compound & space group & method & V/N [Å3/atom] & lab value \\
\hline
BaCoF6 & R-3m & r2SCAN & 13.5 & - \\
Mn2VO3(PO4) & Cm, No. 8 & r²SCAN+U & 12.1 & - \\
KLaNb2O7 & Amm2, No. 38 & r2SCAN & 15.2 & - \\
CoFeVO5 & C2/m, No. 12 & r²SCAN+U & 12.9 & - \\
CrVO4 (chromium vanadate) & Pna21, No. 33 & r²SCAN+U & 9.7 & CrVO4 (Cmcm): volume = 11.38 Å³/atom (diffraction) \\
CaPbLa2O6 & P21/c, No. 14 & r2SCAN & 15.0 & - \\
Sc7Pt3 & P63mc & r2SCAN & 21.6 & - \\
W2ReB & Pnma, No. 62 & r2SCAN & 13.0 & - \\
TbPdIn & P-62m & PBE & 22.3 & - \\
LiPtCrO4 & Imma, No. 74 & PBEsol & 10.6 & - \\
V2O(PO4) & P-1, No. 2 & r2SCAN & 10.1 & - \\
Ba2Mn3CuSb4 & I-42d, No. 122 & PBE & 26.5 & - \\